First-principles data

rhombohedral BFO (R3c), start: r²SCAN; G0W0 from r2SCAN; QP gap Eg from r2SCAN-based G0W0: 2.85 eV; smallest direct QP gap between same-spin bands from single-shot GW on r2SCAN: 2.92 eV; energy separation between spin-up and spin-down conduction band edges from one-shot GW on r2SCAN: 0.00 eV; exchange splitting of the valence band maximum from G₀W₀ on top of r²SCAN: 0.00 eV
YMoO3 (Pnma), start: r²SCAN; G0W0 from r2SCAN; QP gap Eg from r2SCAN-based G0W0: 2.44 eV; smallest direct QP gap between same-spin bands from single-shot GW on r2SCAN: 2.44 eV; energy separation between spin-up and spin-down conduction band edges from one-shot GW on r2SCAN: 0.00 eV; exchange splitting of the valence band maximum from G₀W₀ on top of r²SCAN: 0.00 eV
iron(III) antimonate (Cmmm), start: r²SCAN; G0W0 from r2SCAN; QP gap Eg from r2SCAN-based G0W0: 3.03 eV; smallest direct QP gap between same-spin bands from single-shot GW on r2SCAN: 3.03 eV; energy separation between spin-up and spin-down conduction band edges from one-shot GW on r2SCAN: 0.00 eV; exchange splitting of the valence band maximum from G₀W₀ on top of r²SCAN: 0.00 eV
TiV2O4 (Fd-3m), start: r²SCAN; G0W0 from r2SCAN; QP gap Eg from r2SCAN-based G0W0: 1.22 eV; smallest direct QP gap between same-spin bands from single-shot GW on r2SCAN: 1.26 eV; energy separation between spin-up and spin-down conduction band edges from one-shot GW on r2SCAN: 0.00 eV; exchange splitting of the valence band maximum from G₀W₀ on top of r²SCAN: 0.00 eV
MnGa2S4 (I-4), start: r²SCAN; G0W0 from r2SCAN; QP gap Eg from r2SCAN-based G0W0: 3.99 eV; smallest direct QP gap between same-spin bands from single-shot GW on r2SCAN: 3.99 eV; energy separation between spin-up and spin-down conduction band edges from one-shot GW on r2SCAN: 0.00 eV; exchange splitting of the valence band maximum from G₀W₀ on top of r²SCAN: 0.00 eV; vs experimental value: band gap 3.75 eV (single crystal, along c, spectroscopic ellipsometry)
inverse spinel NFO (Imma), start: r²SCAN; G0W0 from r2SCAN; QP gap Eg from r2SCAN-based G0W0: 1.89 eV; smallest direct QP gap between same-spin bands from single-shot GW on r2SCAN: 1.91 eV; energy separation between spin-up and spin-down conduction band edges from one-shot GW on r2SCAN: 0.76 eV; exchange splitting of the valence band maximum from G₀W₀ on top of r²SCAN: 0.10 eV
BaMnTeO6 (P312), start: r²SCAN; G0W0 from r2SCAN; QP gap Eg from r2SCAN-based G0W0: 4.30 eV; smallest direct QP gap between same-spin bands from single-shot GW on r2SCAN: 4.36 eV; energy separation between spin-up and spin-down conduction band edges from one-shot GW on r2SCAN: 0.00 eV; exchange splitting of the valence band maximum from G₀W₀ on top of r²SCAN: 0.00 eV
nickel tellurite (Pnma), start: r²SCAN; G0W0 from r2SCAN; QP gap Eg from r2SCAN-based G0W0: 3.86 eV; smallest direct QP gap between same-spin bands from single-shot GW on r2SCAN: 3.87 eV; energy separation between spin-up and spin-down conduction band edges from one-shot GW on r2SCAN: 0.00 eV; exchange splitting of the valence band maximum from G₀W₀ on top of r²SCAN: 0.00 eV
Fe4MnZnO8 (F-43m), start: r²SCAN; G0W0 from r2SCAN; QP gap Eg from r2SCAN-based G0W0: 1.71 eV; smallest direct QP gap between same-spin bands from single-shot GW on r2SCAN: 1.71 eV; energy separation between spin-up and spin-down conduction band edges from one-shot GW on r2SCAN: 1.78 eV; exchange splitting of the valence band maximum from G₀W₀ on top of r²SCAN: 0.27 eV